Computed values

Compound; Space group; Theory; Result
NaGdS₂; R-3m; an estimate of Ce³⁺'s light (PBEsol ΔSCF and a learned potential's force constants, scaled to measurement); estimated E_em (Ce³⁺, 5d→4f) 2.40 eV
Ba₄InSbO₈; Cmmm; r2SCAN meta-GGA; "density 6.54 g/cm³; energy relative to competing phases -55 meV atom⁻¹; cohesive energy 5.12 eV atom⁻¹"